Simulation summary

hybrid DFT (HSE06) predicts that CdZn2SSe2 [I-4m2] has a computed smallest direct gap of 2.121 eV.
hybrid DFT (HSE06) predicts that hexagonal ScAl₂N₃ [P6̄m2] has a computed smallest direct gap of 3.723 eV.
hybrid DFT (HSE06) predicts that tetragonal Sc₇GaN₈ [P4/mmm] (at the lattice parameters of Sc₇InN₈) has a computed smallest direct gap of 1.084 eV.
mBEEF gives K2CdO2 [I4/mmm] a computed smallest direct gap of 2.192 eV.
DD-PBE0 predicts that ZnO [R3m] has a computed smallest direct gap of 2.389 eV. Experiment gives ZnO (P63mc) a band gap of 3.35 eV (300 K).
hybrid DFT (HSE06) predicts that CdP2 [Pna21] (-2.4% biaxial strain in the (001) plane) has a computed smallest direct gap of 2.314 eV, an energy relative to the unstrained cell of 9.286 meV/atom and a mean in-plane stress, positive in tension of -2.685 GPa. Measurements on unstrained CdP2 (P43212) find a band gap of 2.02 eV (single crystal, 293 K).
DD-r²SCANH gives orthorhombic ScGa₂N₃ [Cmc2₁] a computed smallest direct gap of 4.139 eV.
ωB97X gives rhombohedral CsPbBr₃ [R3̄c] ((0001) in-plane biaxial strain of -1.5%) a computed smallest direct gap of 6.670 eV, an energy relative to the unstrained cell of 1.831 meV/atom and a mean in-plane stress, positive in tension of -0.469 GPa.
HSE06+D3(BJ) predicts that 1T-HfS2 [P-3m1] (at 4 GPa) has a computed smallest direct gap of 2.537 eV.
hybrid DFT (HSE06) gives AuGaI4 [I-4] a computed smallest direct gap of 2.905 eV.
hybrid DFT (HSE06) gives cubic Ra₂CdSeO₆ [Fm3̄m] a computed smallest direct gap of 1.449 eV, a shear modulus (Hill average) of 55.98 GPa, a Young's modulus (Hill average) of 145.5 GPa, an elastic constant C11 of 173.1 GPa, an elastic constant C12 of 95.28 GPa and an elastic constant C44 of 71.46 GPa.
vdW-DF-cx gives rhombohedral CaSc₂TiO₆ [R3] a computed smallest direct gap of 3.547 eV.